Calculated properties

Experiment gives unstrained ZnSe (zincblende, F-43m) a highest zone-centre phonon of 207 cm⁻¹ (Raman scattering). Within r²SCAN+D3(BJ), ZnSe (space group #129) (ε_biax = -1.5% in the (001) plane) (remark: without LO-TO splitting) is found to have a highest optical phonon frequency at Γ of 254 cm-1.